Calculated properties

[GFN1-xTB (tight binding)] R8 Ge: near-Fermi-level density of states (DOS, window half-width ≈ 0.2 eV) = 0.089 states/eV per atom, Hill shear modulus = 34.15 GPa, modulus of elasticity (Hill average) = 86.08 GPa, E − E_lonsdaleite = 147.1 meV/atom, Poisson's ratio (Voigt–Reuss–Hill average) = 0.260, empirically estimated Vickers hardness = 5.157 GPa [observed: Ge (Fd-3m): shear modulus = 52 GPa (300 K, sqrt(C44(C11-C12)/2) from single-crystal constants), Young's modulus = 133 GPa (polycrystal, 298 K); Ge (diamond cubic, Fd-3m): Poisson's ratio = 0.278 (125 to 375 K); Ge (diamond, Fd-3m): Knoop hardness = 780 kgf/mm² (300 K)]
[DFT-LDA] Bi2S3, two-dimensional structure, uniaxially strained by +1.5% along a shortest lattice vector (remark: doubtful): orientationally averaged effective hole mass (harmonic average) = 1.266 mₑ
[Tersoff (force field)] SiGe (space group P21/m), -2% biaxial strain in the (001) plane: lowest ω_opt(Γ) (< 0 if imaginary) = 126.1 1/cm
[WC] MoSi2 (space group No. 225): cell volume per atom = 16.5 Å^3/atom [observed: MoSi2 (I4/mmm): volume = 13.42 Å³/atom (diffraction)]